DFT results

PBEsol ΔSCF on HSE06 geometries run on commensurately strained Al0.25Ga0.75N on (0001) GaN, Ga atom (bonded to 3 N at 1.88 Å; 2.0 Å from the defect's centre; 3.5 Å into the GaN from the interface at the N face (000-1) of GaN) at interstitial H (charge +1; 5.4 Å into the GaN from the interface at the N face (000-1) of GaN) in a stack (remark: atoms' shifts narrowly missed their lab check; one small model of the interface; the alloy is an ordered stand-in) finished: ΔEB(Ga 2p) with respect to the mean EB inside the GaN without the defect = 1.03 eV, initial-state part of ΔEB(Ga 2p) w.r.t. the mean EB of interior sites in GaN with the defect absent = 1.16 eV, Ga 2p final-state shift vs. the average peak position in the interior of the pristine GaN = -0.13 eV
DD-RSH-CAM run on h-BN, Ta substituting for B (remark: spin-orbit coupling matters here, and is left out; less sure for a partly filled d or f shell) finished: (+2/+1) charge transition level above the VBM = 2.58 eV, (+2/+1) charge transition level below the CBM = 4.15 eV, (+1/0) charge transition level above the VBM = 3.80 eV, (+1/0) charge transition level below the CBM = 2.93 eV, (0/-1) charge transition level above the VBM = 5.22 eV, (0/-1) charge transition level below the CBM = 1.51 eV
r²SCAN run on Sr2Bi3 intermetallic in Pnna, orthorhombic, cell edges a, b, c in order of decreasing length (remark: without dispersion, so weakly bound layers or chains may lie too far apart) finished: lattice parameter a = 15.701 Å, lattice parameter b = 6.850 Å, unit-cell parameter c = 6.653 Å [experimental value: a = 15.631, b = 6.793, c = 6.599 Å (diffraction, on the paper's own axes)]
r²SCAN run on Cl-adsorbed hcp Ru(0001) surface with one Cl adatom per surface cell, surface cell area 101 Å² finished: mean Ru–Cl bond distance across the interface between added atoms and substrate = 2.48 Å
HISS run on interstitial H near the Al2O3/GaN(0001) interface, 3.7 Å into the amorphous Al2O3 from interface 1, the Ga face, (0001), of GaN against Al2O3, bonded to 1 O at charge +1, bonded to 2 Al at charge -1, Fermi level at the VBM of GaN, against H2 molecules (remark: one site in one model; not checked against measurements) finished: formation energy (q = 0) = 2.49 eV, formation energy (q = -1) = 3.71 eV
r2SCAN ΔSCF on r2SCAN+rVV10 geometries run on α-cristobalite SiO2(101) with 4.9 Q³ silanols/nm², Cl atom (in C3H7ClSi; bonded to Si; accepting an H bond from O) of the adsorbed product of the step O-Si(nPr)Cl2* + H → O-Si(nPr)Cl* + HCl (earlier: Si(nPr)Cl3 binds at O-H and loses Cl as HCl), adsorption density 0.61 nm⁻² (remark: its lab check passed, but had no case like this; the product may have lower forms) finished: binding energy Eb of the chlorine 2p3/2 level with respect to the vacuum level of the surface without adsorbates (calibrated to one measured line) = 205.44 eV
rev-vdW-DF2 run on bare α-Al2O3(0001), ordered monolayer of the phosphonic acid C18H39O3P (R-PO(OH)2 → RPO3H* + H*, R = octadecyl, H* on a surface anion), 2.56 molecules per nm², 1 per cell (remark: protons moved, so the layer isn't quite the equation's product; includes a rearrangement of the surface) finished: count of tail torsion angles in the gauche state = 0 per cell, avg. no. of bonds to substrate = 3 per molecule, mean molecule–substrate oxygen–aluminum bond distance = 1.82 Å
B2GP-PLYP-D3(BJ)//ωB97X-D3(BJ) run on gas-phase dissociation MoO2Cl2(OMe2) → MoO2Cl2 + Me2O (remark: not checked against measurements) finished: bond dissociation energy at 0 K = 0.54 eV
HSE run on amorphous Al2O3 on an amorphous SiO2 substrate, O atom (bonded to 3 Al at 1.72 to 1.96 Å; 3.1 Å from the defect's centre; 5.2 Å into the amorphous Al2O3 from the interface) at an O vacancy (charge -2; 4.4 Å into the amorphous Al2O3 from the interface) in a stack (remark: one small model of the interface; includes a wider rearrangement of the stack) finished: IAO-derived net atomic charge q(O) in the ground state = -0.90 e
r2SCAN+rVV10 run on free-standing Hf0.5Zr0.5O2 slab (parent phase: tetragonal P42/nmc, orientation: (001), cation layers: 6), indices in the a, b, c = 3.6, 3.6, 5.2 Å setting, Hf/Zr alternating plane by plane, after adsorption of 1 HF per side per 26 Å² cell (remark: not checked against measurements; the film left that phase as it relaxed, and what it became depends on the search; sensitive to the arrangement of H) finished: magnitude of the vacuum-level offset between the two faces = 0.00 eV
transition-state theory on optB88-vdW//r2SCAN+rVV10 (no better than guessing on published processes) run on bare TiN(100) versus amorphous SiO2 with 4.1 OH per nm², initial uptake of tetrakis(dimethylamido)molybdenum after the inhibitor acetylacetone (enol) (100 Pa; a layer with a one-molecule gap in each cell wherever it stays), precursor partial pressure 10 Pa (remark: r2SCAN+rVV10 missed its lab check on sticking probabilities; first steps on ideal surfaces, not a film's selectivity; one patch of a glass that a learned potential made; the slab has a lower form; this approach missed its lab check on selectivity; uptake on SiO2 may be too high; uptake on TiN(100) is rough) finished: decimal log of the ratio of uptake rates on TiN(100) and on SiO2 at 150 °C = -31.5, decimal log of the ratio of uptake rates on TiN(100) and on SiO2 at 250 °C = -27.5, decimal log of the ratio of uptake rates on TiN(100) and on SiO2 at 350 °C = -25.4
RPBE run on Ge-I, substitutional Sn adjacent to substitutional Si, at the measured lattice, charge 0, C3v symmetry, local vibrational mode: the highest of 2, 2-fold degenerate finished: harmonic frequency calculated in the 64-atom host supercell with one k-point = 398 cm-1
PBEsol on r2SCAN+rVV10 geometries run on perovskite CaHfO3, (111) film at +2% biaxial strain, space group P21/c, pseudocubic axes a ≤ b ≤ c (remark: not checked against measurements) finished: avg. O Born effective charge (BEC, aa component) = -2.70 e, ⟨Z*bb⟩ of O = -2.70 e, avg. O Born effective charge (BEC, cc component) = -2.64 e
DD-PBE0 run on interstitial H in amorphous In-Ga oxide (In:Ga = 1:2), 180-atom sample no. 6 (remark: a learned potential made the glass; the activation energy is too high, to judge by measurements) finished: long-range diffusion barrier relative to the most stable site, q = +1 = 1.25 eV
HSE run on β-Si3N4, Si-site vacancy, charge 0, spin 1, about Cs symmetry, nucleus: N with 3 Si at 1.73 to 1.74 Å, 2.73 Å from the atom with the most spin, mean of 2 alike finished: ¹⁴N isotropic hyperfine coupling constant = 1.72 MHz, nitrogen-14 anisotropic hyperfine parameter (A∥ − a)/2 = 1.07 MHz, ¹⁴N quadrupole coupling constant e²qQ/h = -2.09 MHz, quadrupole asymmetry parameter = 0.22, Voronoi spin population of the atom = 0.036 electrons, l = 0 projected spin population in the atom's PAW sphere = 0.002 electrons
r2SCAN+rVV10 run on (110) face of HfO2 in the monoclinic P21/c phase, bare, lowest termination found (remark: not checked against measurements) finished: surface energy = 1.90 J/m²